Calculated properties

Within PW91, TiS in P-6m2 (remark: doubtful: it includes the strain energy of another functional's geometry) is found to have an E − E(R-3m) of -131.1 meV/atom.
CuCl2 in P4/mmm was studied in PBE+D3 (remark: doubtful), where its density of electronic states g(E) within roughly 0.2 eV on either side of the Fermi level equals 0.541 states/eV per atom.
TiO2-B was studied in DFT (r2SCAN) (remark: doubtful: it includes the strain energy of another functional's geometry), where its E − E(Pnma) equals -69.54 meV/atom.
wurtzite BP in P63mc (+3% uniaxial strain along [11-20], other dimensions held) was studied in DFT (PBE), where its theoretical smallest direct gap equals 2.378 eV. Measurements on BP (F-43m) find a smallest direct gap of 4.25 eV (film, photo- and electroreflectance).